{"formula": "strontianite (SrCO3)", "sg": "Pnma", "xc": "vdW-DF2", "calculated energy gap [eV]": 4.4}
{"formula": "Tl2CdSnSe4", "sg": "No. 121", "experiment": "band gap 1.39 eV (optical)", "xc": "revPBE", "calculated minimum direct energy gap [eV]": 0.96}
{"formula": "fcc strontium", "experiment": "C44 9.9 GPa (from measured phonon spectra)", "xc": "vdW-DF-cx", "elastic stiffness c33 [GPa]": 14.9, "elastic stiffness c44 [GPa]": 15.4, "elastic stiffness c66 [GPa]": 15.4}
{"formula": "antimony trioxide (Sb2O3)", "sg": "No. 227", "experiment": "band gap 4.2 eV (senarmontite)", "xc": "B3LYP", "calculated energy gap [eV]": 5.1}